Calculated properties

With r²SCAN, we obtain for Co6MoTa in P-6m2 an average volume per atom of 11.4 Å³ per atom. Calculations on MgPb3GeTe5 in R3m with PBEsol0 yield an average volume per atom of 30.2 Å³ per atom. With PBEsol+D3(BJ), we obtain for wurtzite magnesium telluride in P6_3mc ((0001)-plane biaxial strain: -1.5%) an average volume per atom of 31.7 Å³ per atom. In experiments on unstrained MgTe (P63mc), the volume is 32.42 Å³/atom (diffraction). With HSE06, we obtain for scandium(III) sulfide in C2/c an average volume per atom of 21.2 Å³ per atom. With HSE06, we obtain for CdS in P42/mnm an average volume per atom of 26.8 Å³ per atom. Experimentally, CdS (F-43m) has a volume of 24.81 Å³/atom (diffraction). With PET-MAD-S 1.6 (machine-learned potential), we obtain for GaZnCuSe3 in Cm an average volume per atom of 22.2 Å³ per atom. With EAM (force field), we obtain for AlAg8 in I4/mmm an average volume per atom of 17.0 Å³ per atom. Calculations on Zr2GaC in P63/mmc with r²SCAN yield an average volume per atom of 17.0 Å³ per atom. Calculations on SnHf3O8 in I-42m with r²SCAN+D3(BJ)-ATM yield an average volume per atom of 11.2 Å³ per atom. With PET-MAD-S 1.6 (machine-learned potential), we obtain for Rb2AsF5 in I4mm an average volume per atom of 19.1 Å³ per atom. With PET-MAD-S 1.6+D3(BJ) (machine-learned potential), we obtain for GaAlCdSe3Te in P1 ((100)-plane biaxial strain: -1.5%) an average volume per atom of 26.7 Å³ per atom. With LDA, we obtain for CuAgCl6 in P312 an average volume per atom of 19.6 Å³ per atom. With OFR2, we obtain for BaPt2As in I-42d (-1% uniaxial strain along [110]) an average volume per atom of 27.0 Å³ per atom. Calculations on 2-manganese tetraphosphide in P-1 ((010)-plane biaxial strain: -1%) with MACE-MPA-0+D3(BJ) (machine-learned potential) yield an average volume per atom of 13.6 Å³ per atom. Experimentally, unstrained MnP4 (P-1) has a volume of 14.61 Å³/atom (diffraction). With LDA, we obtain for Ga2CuLiSe2S2 in C2 an average volume per atom of 19.8 Å³ per atom. Calculations on Ag2RbFrTe2 in P-3m1 (under 4.5 GPa pressure) with AM05 yield an average volume per atom of 31.1 Å³ per atom.